DFT results

With r2SCAN0, we obtain for HgCu2SiS2Se2 [Fmm2] a computed minimum direct band gap of 2.257 eV.
With HSE12s, we obtain for W3S2Se2Te2 [P3m1] (-1% biaxial strain in the (0001) plane) (remark: doubtful: the gap is so narrow that the bands may be crossed or inverted) a computed minimum direct band gap of 0.343 eV.
With DD-r2SCANH, we obtain for AlInS2Se [Cmc2_1] (-1.5% biaxial strain in the (010) plane) a computed minimum direct band gap of 3.325 eV.
Calculations on TaRb2SBr5 [I4mm] with evGW@r2SCAN yield a computed minimum direct band gap of 4.791 eV.
Calculations on ScCsO2 [R-3m] with HSE06 yield a computed minimum direct band gap of 4.129 eV.
With evGW0@r2SCAN, we obtain for SnZn2Ag4SiO8 [P1] (-0.8% biaxial strain in the (100) plane) a computed minimum direct band gap of 1.638 eV.
In experiments on unstrained HfO2 (monoclinic, P21/c), the smallest direct gap is 5.61 eV (powder, 300 K, diffuse reflectance). With M06-2X, we obtain for HfO2 [Pmn2_1] (+2.25% shear strain between [100] and [010]) a computed minimum direct band gap of 8.845 eV.
Calculations on CH4N2S [P2_1/c] (at 8 GPa) with HISS yield a computed minimum direct band gap of 5.488 eV.
With LDA, we obtain for Cu2In2S3Te [C2] (remark: doubtful: the gap is so narrow that the bands may be crossed or inverted) a computed minimum direct band gap of 0.032 eV.
With LDA (VWN)+SOC, we obtain for Pb3Cd2S3Se2 [R-3m] (on the lattice of Mg2Pb3S3Se2) a computed minimum direct band gap of 0.562 eV.
Calculations on NbLi3O4 [I-42m] (on the lattice of Li3VO4) with HSE06 yield a computed minimum direct band gap of 7.121 eV.
Calculations on ZrSiC2 [R3m] with r2SCAN yield a computed minimum direct band gap of 1.058 eV.
Calculations on SrGe2Se3 [Immm] with LDA (VWN) yield a computed minimum direct band gap of 1.054 eV.
Calculations on Al4Se4TeS [Pmm2] (+3% biaxial strain in the (100) plane, other dimensions held) with HSE06 yield a computed minimum direct band gap of 3.164 eV.
With SCAN0, we obtain for TiZnBr6 [R-3] a computed minimum direct band gap of 3.186 eV.
Calculations on Al2Ru [Fddd] (+3.6% uniaxial strain along [010], other dimensions held) with PBEsol (remark: doubtful: the gap is so narrow that the bands may be crossed or inverted) yield a computed minimum direct band gap of 1.171 eV.
With HSE06, we obtain for SrBaLiO6At [F-43m] a computed minimum direct band gap of 2.718 eV.
Calculations on In2LaNaI6 [R3] (-1.5% uniaxial strain along [0001]) with SCAN yield a computed minimum direct band gap of 3.050 eV.
With PBEsol, we obtain for Rb2KNaCu2Sb2 [Pm] (remark: doubtful: it relaxed to a cell whose proportions differ from the given one's by over 8%) a computed minimum direct band gap of 1.169 eV.
With HSE06+D3, we obtain for C2H6Zn [P2_1/c] (at 1 GPa) a computed minimum direct band gap of 5.664 eV.
With HSE06+D3(BJ), we obtain for WMo3S2Se6 [P3m1] a computed minimum direct band gap of 1.391 eV and a median optical transition energy of 4.460 eV.
With r2SCAN+rVV10+SOC, we obtain for C7H5IO2 [P2_1] (at 4.5 GPa) a computed minimum direct band gap of 1.834 eV.
With GW (G0W0 from PBE), we obtain for YTaNi2Sn2 [R3m] a computed minimum direct band gap of 1.178 eV.
With WC, we obtain for AgNCO [R3m] (on the lattice of NaNCO) a computed minimum direct band gap of 1.737 eV.
Calculations on C22H12S2 [P21] (+3% shear strain between [010] and [100]) with GW (G0W0 from PBEsol) (remark: doubtful: the cells may differ in a second way, such as a distortion that only some of them made, so their differences needn't come from the stated change) yield a computed minimum direct band gap of 2.751 eV.
Calculations on Al2In3Sb3As2 [Cm] (at 2 GPa) with PBEsol yield a computed minimum direct band gap of 0.255 eV.
With rSCAN, we obtain for SnSrTeO6 [P312] a computed minimum direct band gap of 3.601 eV.
With GW (G0W0 from HSE06), we obtain for CH3SiNO [Pnma] (at 4 GPa) a computed minimum direct band gap of 8.916 eV.
Calculations on Hf4SnS3Se7 [P3m1] (+1.6% uniaxial strain along [1-100]) with LDA (remark: doubtful: the gap is so narrow that the bands may be crossed or inverted) yield a computed minimum direct band gap of 0.929 eV.
With GW (G0W0 from HSE06), we obtain for NbTaLa2O8 [C2] (+1.6% biaxial strain in the (100) plane) a computed minimum direct band gap of 6.229 eV.
Calculations on Sr2NaKCl6 [R3] (-2.4% biaxial strain in the (10-10) plane, other dimensions held) with mBJ yield a computed minimum direct band gap of 8.091 eV.
Calculations on BaPbHgO2Cl2 [Cm] (on the lattice of BaPbHgO2Br2) with LDA yield a computed minimum direct band gap of 2.912 eV.